Calculated properties

* epsilon-Co₃N, +1.6% biaxial strain in (101̄0), no Poisson relaxation: GGA-PBEsol calculated bandgap energy 0.00 eV
* Br2 Cl2 I2 Rb2 Te1 (C2/m, monoclinic), ε_[010] = -3%, uniaxial: HSE06 calculated bandgap energy 2.51 eV
* Al1 B1 Ga1 Sb3 (Cm, monoclinic): GW (G₀W₀@r2SCAN) calculated bandgap energy 0.73 eV
* NbAu (P4/mmm), +1% biaxial strain in the (001) plane: HSE06 calculated bandgap energy 0.00 eV
* Fe1 O6 Pb2 Zn1 (R3, rhombohedral), ε = +3% along [0001], all other strain components zero: GGA-PBEsol calculated bandgap energy 0.00 eV
* Ir4 Ni2 Pd3 (Immm, orthorhombic): MS0 calculated bandgap energy 0.00 eV
* CrVO4-type GaPO₄ (Cmcm, orthorhombic), using the AlPO₄ cell parameters: DD-RSH-CAM calculated bandgap energy 7.93 eV; vs experiment: unstrained GaPO4 (P3121): band gap 7.1 eV
* F6 Hg2 Sn1 (P6̄2m, hexagonal): LDA calculated bandgap energy 0.00 eV
* Pb1 Te1 (P6₃/mmc, hexagonal), ε = +2% along [0001], all other strain components zero: HSE06 calculated bandgap energy 0.58 eV; vs experiment: unstrained Pb1 Te1 (rock salt, Fm-3m): band gap 0.19 eV (4 K, earlier experiment)
* Ba3C (Cmme): HSE06 calculated bandgap energy 0.00 eV
* C2 F4 (P2₁/c, monoclinic): HSE06+D3 calculated bandgap energy 6.48 eV
* Mo1 S2 (P4₂/mnm, tetragonal): HLE17 calculated bandgap energy 0.00 eV
* orthorhombic-II HfO₂: WC calculated bandgap energy 3.37 eV; vs experiment: HfO2 (monoclinic, P21/c): band gap 5.7 eV
* Fe2 O4 Zn1 (I4₁/amd, tetragonal): WC calculated bandgap energy 0.00 eV; vs experiment: Fe2 O4 Zn1 (Fd-3m): optical gap 1.92 eV
* C₃H₇PO₂ (P1̄, triclinic), P = 2 GPa: rVV10 calculated bandgap energy 3.79 eV
* Ca1 F2 (P6₃/mmc, hexagonal), P = 12 GPa: HSE06 calculated bandgap energy 8.83 eV; vs experiment: Ca1 F2 (Fm-3m) at ambient pressure: band gap 12.6 eV